- CN3Nb3Ta (P4mm): LDA unit-cell edge length a 3.077 angstrom, cell length c 8.859 angstrom
- SZn (P42/mnm): GGA-PBEsol unit-cell edge length a 6.514 angstrom, cell length c 3.809 angstrom
- C15 NbCr2 (Fd-3m): GGA-PBEsol unit-cell edge length a 6.869 angstrom [experimental value: a = 6.99 Å]
- CuO2Zn (P3m1), Y_Cu defect, 11.1% Y-doped: GGA-PBE unit-cell edge length a 3.281 angstrom, cell length c 5.379 angstrom, average bond length at the dopant site (4 nearest neighbors) 2.200 angstrom, atomic volume change ΔΩ/Ω0 3.592 %
- chalcopyrite AgInS2 (I-42d), Zn_Ag defect, 1 out of 8: r²SCAN unit-cell edge length a 5.848 angstrom, cell length c 11.47 angstrom, average bond length at the dopant site (4 nearest neighbors) 2.388 angstrom, atomic volume change ΔΩ/Ω0 -0.266 %
- 2H-AgInO2 (P63/mmc), Sn_In defect, 1 out of 8: GGA-PBE unit-cell edge length a 3.340 angstrom, cell length c 12.81 angstrom, average bond length at the dopant site (6 nearest neighbors) 2.144 angstrom, atomic volume change ΔΩ/Ω0 0.672 %
- CrVO3 (R32), Pt substituting for Cr, 1 in 8: GGA-PBE unit-cell edge length a 4.942 angstrom, cell length c 14.19 angstrom, average bond length at the dopant site (6 nearest neighbors) 2.157 angstrom, atomic volume change ΔΩ/Ω0 1.726 %
- Hf2TiSnO8 (P2): GGA-PBE unit-cell edge length a 5.584 angstrom, unit cell dimension b 5.589 angstrom, cell length c 5.946 angstrom
- W3Ag (P2/m): GGA-PBE unit-cell edge length a 2.701 angstrom, unit cell dimension b 4.551 angstrom, cell length c 5.448 angstrom
- Ca3Cu2O6Zn (P2/m): GGA-PBE unit-cell edge length a 5.040 angstrom, unit cell dimension b 3.925 angstrom, cell length c 7.489 angstrom, interaxial angle β in the conventional cell 97.97 degrees
- Hf4S2Se3Te3 (P3m1), P_Se defect (site 1 of 3), 1 out of 9: PBE+D3(BJ) unit-cell edge length a 3.731 angstrom, cell length c 24.85 angstrom, average bond length at the dopant site (3 nearest neighbors) 2.509 angstrom, atomic volume change ΔΩ/Ω0 -0.841 %
- Ga2In2SSe3 (P3m1), Ge_Ga defect (site 2 of 2), 1 out of 8: PBE+D3(BJ) unit-cell edge length a 3.874 angstrom, cell length c 16.30 angstrom, average bond length at the dopant site (4 nearest neighbors) 2.604 angstrom, atomic volume change ΔΩ/Ω0 0.558 %
- HgS4Zn3 (Pm), P_S defect (site 3 of 4), (010) biaxial strain ε = +2% (a {11-20} plane of the underlying hexagonal structure), substituted fraction 1/16: GGA-PBEsol unit-cell edge length a 6.490 angstrom, unit cell dimension b 3.765 angstrom, cell length c 6.861 angstrom, average bond length at the dopant site (4 nearest neighbors) 2.312 angstrom, atomic volume change ΔΩ/Ω0 -0.493 %
- Au (Fm-3m): GGA-PBE unit-cell edge length a 4.155 angstrom, calculated density 18.23 g/cm^3, mean nearest-neighbor separation 2.938 angstrom, average bond length from Au to its 12 closest atoms 2.938 angstrom [experimental value: a = 4.08 Å (fcc), density 19.3 g/cm³ (native gold)]
- KO3RbSn2 (R-3m), Sb_Sn defect, doped with 12.5% antimony, biaxially strained by +1% in the ordered crystal's own (0001) plane: GGA-PBEsol unit-cell edge length a 6.156 angstrom, cell length c 14.21 angstrom, average bond length at the dopant site (3 nearest neighbors) 2.006 angstrom, atomic volume change ΔΩ/Ω0 -0.876 %
- GeSi2 (Pm): GGA-PBE unit-cell edge length a 6.811 angstrom, unit cell dimension b 3.938 angstrom, cell length c 9.637 angstrom
- BrC2Y3 (P-3m1): LDA unit-cell edge length a 3.607 angstrom, cell length c 9.763 angstrom, calculated density 5.594 g/cm^3, mean nearest-neighbor separation 2.513 angstrom, shortest interatomic distance 2.359 angstrom
- HfN4Nb3 (Imm2): GGA-PBE unit-cell edge length a 3.018 angstrom, unit cell dimension b 11.09 angstrom, cell length c 5.235 angstrom, calculated density 9.724 g/cm^3, mean nearest-neighbor separation 2.211 angstrom, shortest interatomic distance 2.202 angstrom
- Ni4ZnZr (F-43m): GGA-PBEsol unit-cell edge length a 6.685 angstrom [experimental value: a = 6.792 Å (powder, X-ray diffraction)]
- Mg2SeTe3Zn2 (Pm), P_Te defect (site 3 of 3), (001) biaxial strain ε = +2% ({0001} in hexagonal indices), substitution fraction 1/12: GGA-PBEsol unit-cell edge length a 7.400 angstrom, unit cell dimension b 4.413 angstrom, cell length c 7.618 angstrom, average bond length at the dopant site (4 nearest neighbors) 2.430 angstrom, atomic volume change ΔΩ/Ω0 -1.393 %
- CHfNTi (Pm), Cl_C defect (site 3 of 4), 12.5% Cl-doped: r²SCAN unit-cell edge length a 6.358 angstrom, unit cell dimension b 4.477 angstrom, cell length c 7.100 angstrom, average bond length at the dopant site (6 nearest neighbors) 2.481 angstrom, atomic volume change ΔΩ/Ω0 2.950 %
- GeSi3Ti2 (C2): GGA-PBEsol unit-cell edge length a 4.819 angstrom, unit cell dimension b 8.266 angstrom, cell length c 4.910 angstrom, calculated density 4.922 g/cm^3, mean nearest-neighbor separation 2.545 angstrom, interaxial angle β in the conventional cell 119.4 degrees
- AlMgO4Sc (R3m): r²SCAN unit-cell edge length a 3.243 angstrom, cell length c 24.82 angstrom, calculated density 3.531 g/cm^3, mean nearest-neighbor separation 1.926 angstrom, average bond length from Sc to its 6 closest atoms 2.136 angstrom
- CuAu-type As2GaIn, Zn_In defect, 1 out of 8: GGA-PBEsol unit-cell edge length a 4.125 angstrom, cell length c 5.882 angstrom, average bond length at the dopant site (4 nearest neighbors) 2.439 angstrom, atomic volume change ΔΩ/Ω0 -1.798 %